## Ca2RuAgO6 in R3, Sr substituting for Ca (site 1 of 2), 1 in 14
r2SCAN+D3(BJ)-ATM results
theoretical widest gap near the Fermi level: 0.225 eV
theoretical gap between filled and empty levels: 0.225 eV

## Al6Co5Rh in P4/mmm, In replacing Al (site 1 of 3), on 1 of 24 sublattice sites
PET-OMat-S (machine-learned potential) results
substitution energy: 2.02 eV

## diiron boride (Fe2B) in I4/mcm
GGA-PBEsol results
density of states within about 0.2 eV of the Fermi level: 0.840 states/eV per atom
spin polarisation near the Fermi level: -9.61 %
largest spin moment on one atom: 1.689 μB
experiment: ordered moment = 1.9 μB (tetragonal CuAl2-type, for Fe)

## TbAgTe2 in P-421m, (100) surface, 6.9 Å film
GGA-PBEsol results
remark: not the ground state; doubtful: the cell isn't fully relaxed
work function: 5.15 eV